Computed values

formula & space group & system & theory & remark & result & lab value \\
\hline
Cs$_{3}$F$_{6}$Zn & #2 & - & HSE & - & volume per atom 21.2 Å³/atom & - \\
HfWB2 & Amm2 & - & rSCAN & doubtful: it includes the strain energy of another functional's geometry & formation enthalpy -0.71 eV/atom & - \\
PdPtSe$_{4}$ & #14 & - & rVV10 & - & volume per atom 23.4 Å³/atom & - \\
AlMg$_{2}$Pd$_{2}$ & #71 & - & GGA-PBEsol & - & lowest zone-centre optic mode frequency (negative when imaginary) 83.53 1/cm & - \\
Bi$_{2}$EuIO$_{4}$ & #123 & - & HSE & - & volume per atom 18.7 Å³/atom & volume 18.52 Å³/atom (diffraction) \\
Ag$_{2}$BaCaF$_{2}$Te$_{2}$ & #99 & pressurized to 2 GPa & GGA-PBEsol & - & volume per atom 21.3 Å³/atom & - \\
CaS$_{3}$ & #113 & - & r²SCAN & - & formation enthalpy -1.11 eV/atom & - \\
Br$_{6}$CsLiRbRh & #156 & - & HSE & - & theoretical lowest direct band-gap energy E$_{dir}$ 2.875 eV & - \\
wurtzite CdSe & #186 & biaxially strained by -1.5% in the (0001) plane, cell otherwise fixed & optB86b-vdW & - & E$_{strain}$ 5.168 meV per atom; average in-plane normal stress (+ tensile, − compressive) -1.743 GPa & - \\
Ba2AgAuP2 & P-6m2 & - & GGA-PBEsol & - & C33 82.88 GPa; C44 33.33 GPa; Poisson's ratio from the Hill-averaged bulk and shear moduli 0.259; longitudinal wave speed c$_{L}$ in a polycrystal 3.954 km/s; transverse elastic wave velocity in the polycrystal 2.257 km/s; Debye temperature from elastic constants 255.7 K & - \\
CoCu$_{2}$O$_{2}$S$_{2}$Sr$_{2}$ & #139 & - & HSE & - & theoretical bandgap energy 0.00 eV & - \\
Ba$_{2}$BrO$_{3}$Tl & #129 & - & GAM & - & electron effective mass m* 0.28 m₀ & - \\
AgAuInPd & #119 & biaxially strained by -3.6% in the (100) plane, cell otherwise fixed & r²SCAN & - & mean NN distance 2.766 angstrom; shortest Au nearest-neighbour distance 2.772 angstrom; longest Au–X distance (X = first-shell neighbor) 2.934 angstrom & - \\
GeS$_{2}$SnTe$_{2}$ & #156 & same cell size and shape as TiSnS$_{2}$Te$_{2}$ & LDA & - & theoretical bandgap energy 0.00 eV & - \\
FeAsS & P21/c & at 1.5 GPa & PET-OMAD-S (machine-learned potential) & - & isotropic shear modulus μ (Hill approximation) 113.3 GPa; isotropic Young's modulus in the Voigt–Reuss–Hill (VRH) scheme 273.2 GPa; Poisson's ratio from the Hill-averaged bulk and shear moduli 0.206; longitudinal wave speed c$_{L}$ in a polycrystal 6.837 km/s; transverse elastic wave velocity in the polycrystal 4.160 km/s; Debye temperature from elastic constants 570.8 K & - \\
AlNi$_{2}$Pt$_{2}$ & #12 & - & HSE & - & theoretical bandgap energy 0.00 eV & - \\
ScPd2Zn & P4/mmm & - & GGA-PBEsol & - & Debye temperature from elastic constants 274.5 K & - \\
Al$_{2}$As$_{5}$GaIn$_{2}$ & #44 & - & GGA-PBEsol & - & directionally averaged hole effective mass (harmonic mean) 0.102 m₀; isotropic shear modulus μ (Hill approximation) 33.89 GPa; isotropic Young's modulus in the Voigt–Reuss–Hill (VRH) scheme 86.52 GPa; Poisson's ratio from the Hill-averaged bulk and shear moduli 0.276; Vickers hardness (empirical model) 5.118 GPa & - \\
Au$_{2}$Ta & #194 & - & LDA & - & electronic density of states near the Fermi level (within about 0.2 eV) 0.645 states/eV per atom & - \\
Rb2Sc2F4Br3Cl & I4mm & - & AM05 & - & theoretical lowest direct band-gap energy E$_{dir}$ 3.573 eV & - \\
PtTe & Cmcm & - & r²SCAN+SOC & - & electronic density of states near the Fermi level (within about 0.2 eV) 0.422 states/eV per atom; average Fermi velocity 7.847 10⁵ m/s & - \\
HfZr2GeO8 & Cmm2 & - & GGA-PBEsol & - & low-frequency dielectric constant 46.3 & - \\
BaLi$_{2}$PSb & #107 & - & optB86b-vdW & doubtful: the gap is so narrow that the bands may be crossed or inverted & theoretical bandgap energy 0.02 eV & - \\
Cl$_{3}$MnNa & #148 & - & HISS & - & maximum atom-resolved spin moment 4.656 μB & - \\
LaAg2Au2 & Immm & - & mBEEF & - & formation enthalpy -0.50 eV/atom & - \\
HfNi$_{6}$Sn & #123 & - & HSE & - & volume per atom 12.5 Å³/atom & - \\
In$_{2}$NbRh$_{4}$Ta$_{3}$ & #38 & under biaxial strain of -0.8% in the (010) plane & r²SCAN & - & electronic density of states near the Fermi level (within about 0.2 eV) 0.723 states/eV per atom; E$_{strain}$ 1.922 meV per atom; average in-plane normal stress (+ tensile, − compressive) -2.187 GPa & - \\
Ba$_{4}$CdSn$_{4}$Zn$_{3}$ & #44 & - & SOGGA & doubtful: it includes the strain energy of another functional's geometry & formation enthalpy -0.52 eV/atom & - \\
Ti3Hf & Amm2 & on the lattice of Ti3Nb & HSE & - & electronic density of states near the Fermi level (within about 0.2 eV) 0.724 states/eV per atom; average Fermi velocity 3.625 10⁵ m/s & - \\
AuClCs$_{2}$ & #63 & - & HSE & - & volume per atom 43.6 Å³/atom & - \\
HfS$_{3}$Zn & #167 & - & PBEsol+U & - & volume per atom 20.1 Å³/atom & - \\
Ag$_{2}$HgPbS$_{2}$Te$_{2}$ & #42 & - & r²SCAN & - & lowest zone-centre optic mode frequency (negative when imaginary) 21.19 1/cm & - \\